## IrPt, (001) film, about 8 Å thick, with Co for the outermost Ir
HSE results
computed bandgap energy: 0.00 eV

## ThTlTe2Br (P21/m)
HSE results
computed bandgap energy: 1.98 eV

## Ca2LaIr (Pnma), (100) surface, 3.8 Å film
vdW-DF-cx results
computed bandgap energy: 0.00 eV

## GaAl3N2As2 (Cmm2)
mBEEF results
computed bandgap energy: 0.00 eV

## Ruddlesden–Popper Sr3Ti2O7 (I4/mmm)
evGW0@PBEsol results
computed bandgap energy: 4.35 eV
experimental value: band gap 3.44 eV (powder, 295 K, diffuse reflectance)

## TaNbN2 (Imm2), (100) surface plane, t_film = 8.7 Å
HSE results
computed bandgap energy: 0.00 eV

## Sr3Cu4Al2 (C2/m), (110) surface plane, t_film = 8.0 Å
optB88-vdW results
computed bandgap energy: 0.00 eV

## RbICl (P-1)
DFT-LDA results
computed bandgap energy: 1.72 eV

## ZnSiSb2 (I-42d), (110) surface, 6.4 Å film
HSE results
computed bandgap energy: 0.31 eV

## Bi3SbW2O12 (Cm)
GGA-PBEsol results
computed bandgap energy: 1.78 eV

## In2PSb (P21/m), (001) surface plane, t_film = 10.8 Å
MS0 results
computed bandgap energy: 0.00 eV

## FrRb4H5 (Immm), (100) surface plane, t_film = 4.2 Å
HSE results
computed bandgap energy: 3.01 eV